Computed values

| Crystal | Symmetry | experiment | Functional | E_form [eV atom⁻¹] |
|---|---|---|---|---|
| Ba12MoSn4P11 | P1, No. 1 | - | r2SCAN+rVV10 | -0.94 |
| BeCo2Al6O12 | R-3m | - | r2SCAN+U | -2.97 |
| NaSc7Zr2N10 | R3m, No. 160 | - | DFT (LDA) | -2.07 |
| Hf2TaAlC2 | P63/mmc, No. 194 | - | DFT (r2SCAN) | -0.81 |
| NaMg4Ta4WRu2 | P4/mmm, No. 123 | - | DFT (r2SCAN) | -0.16 |
| YCdScTe4 | Imma, No. 74 | - | r2SCAN+rVV10 | -1.24 |
| SrY2Al2O7 | I4/mmm, No. 139 | - | r2SCAN+rVV10 | -3.63 |
| Y2CF2 | P-3m1 | - | r2SCAN+D4 | -2.73 |
| La5YSc4Al5SiO23N | P1, No. 1 | - | hybrid DFT (HSE06) | -3.41 |
| Hf3AsN3 | P-31m, No. 162 | - | DFT (r2SCAN) | -1.56 |
| NiGe | Cmcm, No. 63 | - | DFT (r2SCAN) | -0.08 |
| FeCo3B4 | Pm, No. 6 | - | DFT (r2SCAN) | -0.26 |
| GdAgCd10O8S4 | P1, No. 1 | - | DFT (r2SCAN) | -1.17 |
| Ni3Sn-type La3Al | P63/mmc, No. 194 | - | DFT (r2SCAN) | -0.26 |
| PdAuRe2N4 | P-6m2 | - | DFT (r2SCAN) | -0.10 |
| Fe3Sb2O10 | P42/mnm, No. 136 | - | r2SCAN+U | -1.58 |
| Hf4Ge6SbTe | Amm2 | - | r2SCAN+rVV10 | -0.59 |
| TaCr2 | Fd-3m, No. 227 | formation enthalpy = -27 kJ/mol, or -0.0932 eV per atom (at 298 K, from earlier thermochemical measurements) | DFT (PBEsol) | -0.12 |
| AsTe3 | R-3, No. 148 | - | r2SCAN+rVV10 | 0.14 |
| Rh2CuBi6 | Cm, No. 8 | - | DFT (r2SCAN) | -0.06 |
| Be7C2N2 | Fd-3m, No. 227 | - | DFT (r2SCAN) | -0.61 |
| Cs2Nb3F9 | C2/m | - | r2SCAN+rVV10 | -3.06 |
| AgVO3 | R3m, No. 160 | - | r2SCAN+U | -1.64 |
| Cu2BeGeSe4 | I-4, No. 82 | - | r2SCAN+rVV10 | -0.45 |